Computed values

Crystal	Space group	System	experiment	Theory	Result
hexagonal Cr2Te3	P63/mmc	-	Cr2Te3 (P-31c): density = 7 g/cm³	r²SCAN+rVV10	density 6.42 g/cm³; cohesive energy 3.43 eV/atom; states at Fermi level 0.196 per eV per atom
TaCoAs2	P63/mmc	(10-13) surface, no spin	-	DFT-r2SCAN	work function 4.67 eV
orthorhombic B6As	Cmcm	-	B6As (R-3m): bulk modulus = 150 GPa (powder, 300 K, synchrotron X-ray diffraction in a diamond anvil cell)	r²SCAN+rVV10	bulk modulus 193 GPa
trigonal Re2TcO6	P-31m	-	-	DFT-r2SCAN	density 9.90 g/cm³; cohesive energy 5.89 eV/atom
orthorhombic Na3TbHfO5	Fddd	-	-	DFT-r2SCAN	volume 12.9 Å³ per atom
Ta2VN5	P21/c	-	-	r²SCAN+rVV10	formation energy -1.13 eV per atom
tetragonal Ba2VO4	I4/mmm	-	-	derived from the RPA on the spins' coupling (on r²SCAN+U's orbitals)	lead of the best antiparallel order over parallel spins by the RPA 48 meV per magnetic atom
triclinic Li3BP2O8(1-10) surface	P-1	-	-	DFT-r2SCAN	surface energy 0.57 J/m²
Au2ScRuO6	Imma	-	-	r²SCAN+rVV10	volume 12.2 Å³ per atom
rhombohedral Cs2HgP	R-3m	-	-	DFT-HSE06	computed least direct gap 1.87 eV; computed band gap with spin-orbit coupling 1.48 eV
monoclinic SrCuScF6	C2/m	-	-	DFT-r2SCAN	magnetic moment 0.00 μB per atom
tetragonal LaTiN2	P4/nmm	double counting: fixed, bands: pbesol, kelvin: 600	-	PBEsol+DMFT at 600 K with a fixed double counting, paramagnetic	paramagnet's gap by DMFT 0.0 eV; mass enhancement by DMFT 1.05; electronic heat capacity coefficient γ by DMFT, per formula unit 3.3 mJ/(mol K²); paramagnet's largest lasting local moment along one axis by DMFT 0.07 μB; largest instantaneous local moment along one axis by DMFT 1.39 μB
monoclinic ZnNiFeGaO5	Pm	-	-	r²SCAN+U	shear modulus 57 GPa; Young's modulus 152 GPa
tetragonal CaRuInGe2	P4/nmm	spin-paired calculation	-	DFT-r2SCAN	computed band gap 0.00 eV
LiI	P63mc	-	LiI (P63mc): optical gap = 6.12 eV (film, exciton spectrum)	DFT-HSE06	computed band gap 5.41 eV
orthorhombic MgB4O7	Cmcm	-	-	DFT-HSE06	computed least direct gap 9.12 eV